crystal  symmetry  lab value  method  bulk modulus K [GPa]
molybdenum boride Mo3B4  Immm, no. 71  -  DFT (r2SCAN)  322
cobalt nickel silicide CoNiSi4  P4/mmm, no. 123  -  DFT (r2SCAN)  189
Li-Pd compound Li4Pd3  I4/mmm, no. 139  -  DFT (LDA)  67
FeO4Sb  I41md, no. 109  -  r2SCAN+U  206
CdInPSe  R3m, no. 160  -  r2SCAN+rVV10  62
Mg2Mn3O8  P63mc  -  r2SCAN+U  158
Heusler InNi2Sc  -  -  DFT (PBEsol)  136
ordered Cd0.8Zn0.2Se  I-4, no. 82  -  r2SCAN+rVV10  57
tetragonal LaO4V  I41/amd, no. 141  LaO4V (I41/amd): bulk modulus = 93 GPa (nanostructure, high-pressure XRD)  DFT (r2SCAN)  115
Cd3Se4TeZn2  Imm2, no. 44  -  r2SCAN+rVV10  55
AgAsIn2S2  Cm, no. 8  -  r2SCAN+rVV10  60
columbite-type O6V2Zn  -  O6V2Zn (monoclinic ambient phase, C2/m): bulk modulus = 129 GPa (300 K, high-pressure synchrotron powder XRD)  r2SCAN+U  162